Formula	Symmetry	System	measured	Theory	Result
Mg4CdS5	I-4m2	-	-	r2SCAN meta-GGA	volume 23.2 Å³ per atom
Cu2ScGaSe4	I-42m	-	-	r2SCAN meta-GGA	formation energy -0.85 eV per atom
VCo	P2_1/m	-	-	HSE06 hybrid DFT	computed band gap 0.00 eV
CsZnInBr4Cl2	C2	-	-	HSE06 hybrid DFT	volume 35.8 Å³ per atom
CaBe2PAs	I4mm	-	-	HSE06 hybrid DFT	density 3.310 g/cm³; mean distance to the nearest neighbour 2.412 Å; lattice constant a 3.648 Å; lattice constant c 12.37 Å; mean distance from the Ca site to its 20 nearest neighbours 3.416 Å
MgHfIrAl	F-43m	-	-	HSE06 hybrid DFT	computed smallest direct gap 1.987 eV; hole mass (harmonic mean over directions) 0.567 m_e
cadmium gallium telluride	R-3m	-	CdGa2Te4 (I-4): volume = 31.32 Å³/atom (diffraction)	r2SCAN+D3(BJ)	volume 31.5 Å³ per atom
Ag2ZnSiS4	I-4	-	-	MS-PBEl	electron effective mass 0.22 electron masses
Li2H6S3O	Cm	-	-	r2SCAN+D3(BJ)	highest zone-centre vibration of the computed cell 3804 cm⁻¹
Ba3CaSe4	Pm-3m	-	-	DFT (PBEsol)	bulk modulus 42 GPa
LaYInGa	P4mm	-	-	DFT (PBEsol)	resistivity times mean free path, ρλ (mean over directions) 20.48 10⁻¹⁶ Ω m²; resistivity times mean free path, ρλ (in the basal plane) 19.48 10⁻¹⁶ Ω m²; resistivity times mean free path, ρλ (along c) 22.82 10⁻¹⁶ Ω m²; Poisson's ratio (Hill average) 0.302; longitudinal speed of sound in a polycrystal 3.849 km/s; transverse speed of sound in a polycrystal 2.049 km/s
V3AgCu	I4mm	-	-	PET-OMat-S (machine-learned potential)	formation energy 0.11 eV per atom
Zn5S2Se3	R3m	-	-	PET-OMat-S+D3(BJ) (machine-learned potential)	formation energy -0.73 eV per atom
ZrNb3C2N2	P3m1	-	-	r2SCAN meta-GGA	density 7.562 g/cm³; mean distance to the nearest neighbour 2.242 Å; lattice constant a 3.049 Å; lattice constant c 11.51 Å; mean distance from the Zr site to its 6 nearest neighbours 2.326 Å
YAu5	P6/mmm	-	-	vdW-DF-cx	density of states within about 0.2 eV of the Fermi level 0.417 states/eV per atom
MgO2	Pa-3	-	MgO2 (Pa-3): optical gap = 4.41 eV (nanostructure, UV-Vis absorption)	HSE03	computed band gap 6.03 eV
RhAuAg4	Pmmm	-	-	r2SCAN meta-GGA	bulk modulus 126 GPa
tellurobismuthite (bismuth telluride)	-	uniaxial strain ε = -3% along [11-20]	unstrained Bi2Te3 (R-3m): smallest direct gap = 0.18 eV	HSE06+D3(BJ)	computed smallest direct gap 0.526 eV; energy relative to the unstrained cell 5.278 meV/atom; uniaxial stress, positive in tension -1.795 GPa
In2GaP3	I-4m2	-	-	r2SCAN meta-GGA	lattice constant a 4.059 Å; lattice constant c 17.35 Å; density 4.559 g/cm³; mean distance to the nearest neighbour 2.469 Å; shortest distance from Ga to its first shell of neighbours 2.405 Å; longest distance from Ga to its first shell of neighbours 2.405 Å
Sr3BPO3	P6_3/mmc	-	-	DD-r2SCANH	computed band gap 3.76 eV
YLuPSbO8	I-4m2	-	-	SevenNet-0+D3(BJ) (machine-learned potential)	shear modulus (Hill average) 52.85 GPa; Young's modulus (Hill average) 141.1 GPa; elastic constant C11 238.3 GPa; elastic constant C12 69.79 GPa; elastic constant C13 95.73 GPa; elastic constant C33 300.7 GPa
VW2CN2	C2	-	-	DFT-LDA	density of states within about 0.2 eV of the Fermi level 0.350 states/eV per atom
Si3C	C2/m	biaxial ε_∥ = -1.5%, (001) plane	-	DFT (PBEsol)	volume 14.4 Å³ per atom
NbS2F2	P-1	-	-	PBEsol+DMFT	largest lasting moment of a d shell in the paramagnet 0.029 μB; largest instantaneous moment of a d shell 1.462 μB